PBE run on defect stannite zinc selenogallate finished: calculated density = 4.965 g/cm^3, mean nearest-neighbor separation = 2.467 Å, length of lattice vector a = 5.528 Å, lattice parameter c = 11.39 Å, ⟨d⟩ from the Ga site to its 4 NNs = 2.463 Å; vs experimental value: ZnGa2Se4 (tetragonal): density 5.215 g/cm³ (calculated from X-ray cell)
PBEsol run on Bi2FeAlO6 (space group R-3), +2% biaxial strain in the (0001) plane (remark: doubtful) finished: direction-averaged hole mass m_h (harmonic mean) = 2.342 m₀
GLLB-SC run on NaLiMg2F6 (space group Amm2), -1% biaxial strain in the (100) plane finished: theoretical minimum direct band gap = 13.01 eV
PBEsol run on Y2TaAsO8 (space group Cm) finished: theoretical band-gap energy = 2.35 eV
optB88-vdW run on WSnS4 (space group P-6m2) finished: V/N = 20.5 Å³/atom
PBE+D3(BJ) run on MoReS2Se2 (space group P3m1), at 1.5 GPa finished: V/N = 17.6 Å³/atom
SCAN run on YbReMnSb2 (space group P3m1), +1.5% uniaxial strain along [0001] (remark: doubtful; 4f moments left out) finished: N(E) within ~0.2 eV of E_F = 0.581 states/eV per atom, spin polarization near E_F = 42.56 %, maximum local spin moment = 3.207 μ_B
PBEsol run on lithium bismuthate (LiBiO3) (space group R-3c) finished: shear modulus (VRH average) = 64.25 GPa, Young's modulus (Voigt–Reuss–Hill average) = 162.7 GPa, elastic constant C11 = 206.2 GPa, elastic constant C12 = 75.99 GPa, elastic constant C13 = 79.09 GPa
PBEsol run on Co3Cu2 (space group C2/m) finished: minimum first-shell distance around Co = 2.412 Å, distance from Co to its farthest first-shell neighbor = 2.581 Å
PET-OMat-S (machine-learned potential) run on ScGaN2 (space group R-3m) finished: V/N = 10.7 Å³/atom
TPSS run on VMn (space group Pm-3m), +5.4% shear strain between [001] and [110] (remark: doubtful) finished: N(E) within ~0.2 eV of E_F = 0.322 states/eV per atom
PET-OMat-S (machine-learned potential) run on ZrMn6Al3As3 (space group P-6m2) finished: V/N = 14.2 Å³/atom
PBEsol run on Pt3PdSiGe3 (space group Pm) finished: ΔE_f = -0.56 eV atom⁻¹
r²SCAN run on KLaHfTiO6 (space group F-43m), at 3 GPa (remark: doubtful) finished: electron effective mass m* = 0.65 m₀
PBEsol run on PtPd2NiSi4 (space group Pm), +2% uniaxial strain along [100] finished: length of lattice vector a = 5.557 Å, b lattice parameter = 3.440 Å, lattice parameter c = 5.884 Å, calculated density = 8.547 g/cm^3, mean nearest-neighbor separation = 2.376 Å, minimum first-shell distance around Pd = 2.416 Å
PBE run on 4H-elemental silicon (space group P63/mmc) finished: elastic constant C33 = 199.7 GPa, elastic constant C44 = 54.81 GPa, ν_VRH = 0.205, Vickers hardness (empirical model) = 9.770 GPa, longitudinal sound velocity v_l (polycrystalline) = 8.729 km s⁻¹, polycrystalline transverse sound velocity = 5.318 km s⁻¹; vs experimental value: Si (Fd-3m): Poisson's ratio 0.279, microindentation hardness 11.27 GPa, longitudinal speed of sound 9.04 km/s, transverse speed of sound 5420 m/s (average value)
GW (G0W0 from PBE) run on lead zirconate titanate 50/50 (Pb2ZrTiO6) (space group P4mm) finished: theoretical band-gap energy = 3.58 eV
PBEsol run on indium(II) telluride (InTe), 2D sheet finished: ionization potential (IP) = 5.45 eV
HSEsol run on SnSSe, 2D sheet finished: theoretical band-gap energy = 1.53 eV
PBE run on K2TiWO6 (space group R3m) finished: calculated density = 5.297 g/cm^3, mean nearest-neighbor separation = 2.033 Å, length of lattice vector a = 5.632 Å, lattice parameter c = 13.90 Å, ⟨d⟩ from the K site to its 6 NNs = 2.784 Å
PBE run on gallium mononitride (GaN) (space group P63/mmc) finished: lowest zone-center optical phonon frequency (negative if imaginary) = -44.68 cm-1, one-third of the trace of the high-frequency dielectric tensor = 9.282; vs experimental value: GaN (wurtzite, P63mc): electronic permittivity 5.35 (high-frequency)
mBJ run on GaAlAsSb (space group P3m1), +2% biaxial strain in the (0001) plane, other dimensions held finished: theoretical band-gap energy = 0.79 eV
LDA run on PbCaSn2O6 (space group I-42m) finished: theoretical minimum direct band gap = 2.066 eV
RPBE run on CsCl-type NiGa finished: V/N = 12.8 Å³/atom; vs experimental value: volume 12.02 Å³/atom (diffraction)